Compound, Space group, Case, Theory, Remark, Result, observed
Al₂Ga₂Sr, "Imm2, orthorhombic", -, DFT (LDA), -, electronic density of states near the Fermi level (within about 0.2 eV) 0.240 states/eV per atom, -
ZnMgO₂, "P4/mmm, tetragonal", under biaxial strain of -1.5% in the (001) plane, PBE0@PBE, -, theoretical band gap Eg 4.39 eV, Mg0.5Zn0.5O (alloy): band gap = 4.5 eV (film)
NiSi₂, "Fm-3m, cubic", -1.5% [001] uniaxial strain, rSCAN, -, electronic density of states near the Fermi level (within about 0.2 eV) 0.270 states/eV per atom; average Fermi velocity 7.116 10⁵ m/s, -
CsCl-type CsBr, Pm-3m, -, DFT (LDA), -, average volume per atom 35.2 Å3/atom, -
Sc₂Ge₂S₅, "P-3m1, trigonal", -, DFT (LDA), -, orientationally averaged effective hole mass (harmonic average) 0.610 m_e, -
PtCo2Ge6, Immm, -, DFT (r2SCAN), -, electronic density of states near the Fermi level (within about 0.2 eV) 0.299 states/eV per atom, -
Na2AgInP2, P-4m2, -, PET-OMAD-S (machine-learned potential), -, Voigt–Reuss–Hill shear modulus 18.28 GPa; E_VRH 48.00 GPa; stiffness matrix element C11 91.27 GPa; stiffness matrix element C12 19.79 GPa; stiffness matrix element C13 24.15 GPa; stiffness matrix element C33 68.74 GPa, -
SnGeSb₂Te₅, "R3m, rhombohedral", under biaxial strain of -2.4% in the (0001) plane, rev-vdW-DF2, -, E(ε) − E(0) 8.369 meV atom⁻¹; ⟨σ∥⟩ (tension positive) -1.747 GPa, -
MgCaZnO3, P3m1, -, DFT-PBE, doubtful, orientationally averaged effective hole mass (harmonic average) 1.004 m_e, -
Bi₃Zr₅As, "P6₃/mcm, hexagonal", -, MACE-MPA-0 (machine-learned potential), -, stiffness matrix element C44 64.67 GPa; ν (Hill average) 0.258; aggregate compressional wave velocity VP 4.511 km s⁻¹; aggregate shear-wave velocity VS 2.577 km s⁻¹; ΘD (elastic) 302.6 K, -
2H-SiC, P63mc, started as wurtzite, DFT (r2SCAN), -, theoretical Eg (direct) 4.486 eV, "SiC (3C, F-43m): smallest direct gap = 6.0 eV (298 K)"
CdMg₃O₄, "Pm-3m, cubic", under biaxial strain of +2% in the (001) plane, DFT-PBEsol, -, E(ε) − E(0) 6.514 meV atom⁻¹; ⟨σ∥⟩ (tension positive) 4.897 GPa, -
ZrTiSe4, I-4m2, "+4.5% biaxial strain in the (001) plane, other dimensions held", DFT (LDA), -, E(ε) − E(0) 53.86 meV atom⁻¹; ⟨σ∥⟩ (tension positive) 7.596 GPa, -
zinc-blende GaAs, F-43m, -1% biaxial strain in the (110) plane, PBE+D4, -, orientationally averaged effective hole mass (harmonic average) 0.071 m_e; E(ε) − E(0) 2.239 meV atom⁻¹; ⟨σ∥⟩ (tension positive) -1.600 GPa, "unstrained GaAs (zinc blende, F-43m): hole mass = 0.5 m_e"
ZrPbO₂Se, "P4/mmm, tetragonal", under 5 GPa pressure, MACE-MPA-0 (machine-learned potential), without LO-TO splitting, highest Γ-point phonon frequency 415 cm⁻¹, -
CdSnS₂, "P-6m2, hexagonal", -, PBE0@PBE, -, theoretical Eg (direct) 1.814 eV, -
rutile GeO₂, "P4₂/mnm, tetragonal", under biaxial strain of +1% in the (001) plane, DFT-PBE, doubtful, low-frequency dielectric constant 16.5, "unstrained GeO2 (P42/mnm): static permittivity = 14.5 (single crystal, in the basal plane, infrared reflectance)"
WZ AlAs, -, under biaxial strain of +3% in the (0001) plane, DFT-PBE, doubtful, low-frequency dielectric constant 12.2, "unstrained AlAs (zincblende, F-43m): static permittivity = 10.1 (298 K)"
BiP, -, sheet, DFT-PBE, doubtful, vacuum work function 3.66 eV, -
KNaO8I2, R-3m, -, DFT-PBEsol, doubtful, formation energy per atom -0.75 eV per atom, -
GaN, P63/mmc, -, CHGNet 0.3.0 (machine-learned potential), -, average volume per atom 9.9 Å3/atom, GaN (P63mc): volume = 11.52 Å³/atom (diffraction)
Ge₂ZrSiO₆, "Pmm2, orthorhombic", -, HSE06@PBE, -, theoretical band gap Eg 2.75 eV, -
Hg₂SSe, "R-3m, rhombohedral", -, DFT-PBEsol, doubtful, electronic density of states near the Fermi level (within about 0.2 eV) 0.455 states/eV per atom, -
NbWS2Se2, -, "sheet, +0.75% biaxial strain in its plane", DFT-PBEsol, -, electronic density of states near the Fermi level (within about 0.2 eV) 0.505 states/eV per atom; E(ε) − E(0) 1.439 meV atom⁻¹; mean in-plane stress (σxx + σyy)/2 (negative in compression) 1.086 N/m, -
Cd₃SeTe₂, "C222, orthorhombic", -, DFT (r2SCAN), -, average volume per atom 29.5 Å3/atom, -
BaB6, Pm-3m, +3% biaxial strain in the (111) plane, AM05, -, min. optical phonon freq. at Γ (imag. as negative) 149.1 cm⁻¹, -
TiZrN₂, "P4/mmm, tetragonal", -1.5% [001] uniaxial strain, DFT-PBEsol, -, electronic density of states near the Fermi level (within about 0.2 eV) 0.392 states/eV per atom; average Fermi velocity 7.749 10⁵ m/s; E(ε) − E(0) 4.907 meV atom⁻¹; axial stress under uniaxial loading (tensile positive) -9.560 GPa, -
Ca₂PI, "R-3m, rhombohedral", +2.4% [11-20] uniaxial strain, WC, -, orientationally averaged effective hole mass (harmonic average) 0.674 m_e, -
CaPbSn2O6, Amm2, -, MACE-MPA-0 (machine-learned potential), -, average volume per atom 13.6 Å3/atom, -
Sb₂SeTe₂, -, "two-dimensional crystal, +0.75% in-plane biaxial strain", PET-OMat-S (machine-learned potential), -, E(ε) − E(0) 0.766 meV atom⁻¹; mean in-plane stress (σxx + σyy)/2 (negative in compression) 0.509 N/m, -
corundum-type Ta₂Mg₄O₉, "P-3c1, trigonal", under biaxial strain of +1.2% in the (11-20) plane, DFT (r2SCAN), -, strain perpendicular to the (11-20) plane -0.838 %, -
Ti₂PbBaO₆, "I4mm, tetragonal", -, DFT-PBEsol, -, length of lattice vector a 5.559 Å; c 8.201 Å; density 7.028 g/cm3; ⟨dNN⟩ 2.042 Å, -